Simulation summary

Formula, Space group, System, Theory, Remark, Result, observed
Hf8C5, R-3m, "neutral point defect Vac_{C} (site 3 of 3), 26-atom cell, C-rich", PET-OMAD-S (machine-learned potential), -, energy of formation 2.1 eV, -
indium sulfide (In2S3), R-3c, "(10-11) slab, 5.5 Å film", PBE, -, γ_surf 0.3 J/m^2, -
SnSi3, P3m1, "(11-20) surface, 4.0 Å film, hydrogen-capped", PBE, -, theoretical band gap 2.7 eV, -
GeSiO4, Cc, "point defect Al_{Si}, 16.7% Al", PBE, -, cell spin magnetic moment 1 μ_B; largest atomic spin magnetic moment 0.219 μ_B, -
(11-20) ZrSiC2 surface, R3m, 9.9 Å film, LDA, -, ionization potential 3.9 eV, -
calcium magnesium metasilicate (CaMgSi2O6), R-3, -, MACE-MPA-0 (machine-learned potential), -, E_form -2.9 eV atom⁻¹, "CaMgSi2O6 (diopside, C2/c): formation enthalpy -3206.2 kJ/mol (298 K)"
Y2ScAlN4, R3m, -, PET-OMAD-S (machine-learned potential), -, V/N 12 A^3/atom, -
Y3C2I, P-3m1, "neutral point defect Vac_{C}, 24-atom cell", PBE, -, theoretical maximum gap around the Fermi energy 0.242 eV; theoretical highest occupied to lowest unoccupied eigenvalue gap 0.000 eV, -
(110) Mn3Al surface, Fm-3m, 8.1 Å film, PBE, "not the ground state; doubtful: the cells may be in different spin or electronic states, so their differences needn't come from the stated change", total magnetic moment per atom 0.9 μ_B/atom, -
SnMoS4, Cm, "nanosheet, 2 layers", PBE+D3(BJ), -, average nearest-neighbor distance ⟨dNN⟩ 2.442 angstrom; distance between the outermost atomic planes 8.882 angstrom; mean layer spacing 5.720 angstrom, -
(101) Zr2Ir surface, I4/mcm, 8.5 Å film, LDA, doubtful: it includes the strain energy of another functional's geometry, γ_surf 2.2 J/m^2, -
Sb4S3Te3, P2_1/m, -, r2SCAN+D3(BJ), -, E_form -0.2 eV atom⁻¹, -
Zn2Al3, C2/m, -, PBEsol, -, E_form 0.0 eV atom⁻¹, -
Ga4Al2N5P, P3m1, "point defect Zn_{Al} (next to 4 N), 1 in 8", PBE, -, density of electronic states g(E) within roughly 0.4 eV on either side of the Fermi level 0.040 states/eV per atom, -
InAl2P3, P3m1, "point defect Pb_{Al} (site 2 of 2), 1 in 8", PBE, "doubtful: the moment doesn't fit the electron count, so bands are partly filled on this k-mesh", theoretical highest occupied to lowest unoccupied eigenvalue gap 0.000 eV, -
Sc2TaNbO8, P1, -, LDA, -, V/N 10 A^3/atom, -
pyrite-type HAlO2, -, -, r²SCAN, doubtful: it includes the strain energy of another functional's geometry, E_form -2.4 eV atom⁻¹, "HAlO2 (boehmite, Cmcm): formation enthalpy -987.4 kJ/mol (298 K)"
In2Sc2Cd2O7N, R3m, far pair, LDA, -, cell spin magnetic moment 1.998 μ_B; largest atomic spin magnetic moment 0.463 μ_B, -
(11-20) wurtzite aluminum arsenide surface, P6_3mc, 10.0 Å film, r²SCAN, -, electron affinity 3.8 eV, AlAs (F-43m): electron affinity 3.5 eV (300 K)
(110) ScInN2 surface, P4/mmm, 9.2 Å film, WC, doubtful: it includes the strain energy of another functional's geometry, γ_surf 1.1 J/m^2, -
villiaumite (sodium fluoride), -, -, PET-MAD-S 1.6+D3(BJ) (machine-learned potential), -, V/N 12 A^3/atom, "volume 12.49 Å³/atom (341 K, diffraction)"
TiNbO4, Cmmm, "(100) surface, 6.6 Å film", PBEsol, -, average nearest-neighbor distance ⟨dNN⟩ 1.896 angstrom; height difference between the highest and lowest nuclei in the film 6.222 angstrom; closest atom–atom distance 1.808 angstrom, -
rubidium bromide (RbBr), P4/mmm, "neutral point defect Vac_{Rb}, under +1% of biaxial strain in the (001) plane, 32-atom cell", LDA, -, theoretical maximum gap around the Fermi energy 4.094 eV; theoretical highest occupied to lowest unoccupied eigenvalue gap 0.000 eV, "undoped RbBr (rocksalt, Fm-3m): band gap 7.4 eV"
W3MoS8, Pmm2, "neutral point defect S_{W} (site 2 of 3), 24-atom cell, from the pure elements", PBE+D3(BJ), -, energy of formation 5.7 eV, -